## rhombohedral Ca₄IrO₆ in R3̄c, no. 167
r2SCAN meta-GGA results
highest spin magnetic moment among all atomic sites: 0.508 Bohr magnetons
observed: ordered moment = 0.42 μB (for Ir, taking the moments' arrangement from a calculation, at 4 K, by neutron diffraction, on a powder)

## orthorhombic Sr₂SnS₃Se in Ama2, no. 40, neutral Se vacancy defect, 28-atom cell, from the pure elements
PET-OMat-S (machine-learned potential) results
ΔEf: 1.51 eV

## (001)-oriented monoclinic Ba₄Bi₂S surface in C2/m, no. 12, 8.4 Å film
r2SCAN+SOC results
computed energy band gap: 0.65 eV

## orthorhombic Al₂BAs₃ in Imm2, no. 44, neutral As vacancy defect (next to 1 B), 30-atom cell
GGA-PBEsol results
computed maximum gap around the Fermi energy: 0.543 eV
computed gap between the highest occupied and lowest unoccupied levels: 0.000 eV

## TiTaAl in P63/mmc, (10-10) surface, 3.9 Å film
PET-OMat-S (machine-learned potential) results
surface energy γ: 2.16 J/m²

## V2GaC in R-3m, (11-20) surface, 5.8 Å film
BLYP results
computed energy band gap: 0.00 eV

## Ga2Se2Te in I41md, Pb substituting for Ga, 1 in 12
optPBE-vdW results
remark: doubtful: it includes the strain energy of another functional's geometry
ΔE_sub: 1.26 eV

## cubic Ba₆TiO₈ in Fm3̄m, no. 225
OFR2 results
remark: doubtful: it includes the strain energy of another functional's geometry
E_form: -2.77 eV atom⁻¹

## hexagonal FrZnAs in P6₃/mmc, no. 194, neutral Zn vacancy defect, 24-atom cell, from the pure elements
r2SCAN meta-GGA results
remark: doubtful
ΔEf: 2.01 eV

## La2PAs in P4/mmm, neutral P interstitial, 32-atom cell
GGA-PBEsol results
maximum atomic displacement in the host lattice: 0.383 Å

## monoclinic PtIrGeSi₃ in Cm, no. 8
SOGGA results
cell volume per atom: 15.9 Å^3/atom

## (100)-oriented tetragonal Hf₅N₄ surface in I4/m, no. 87, 3.5 Å film
GGA-PBEsol results
surface energy γ: 2.38 J/m²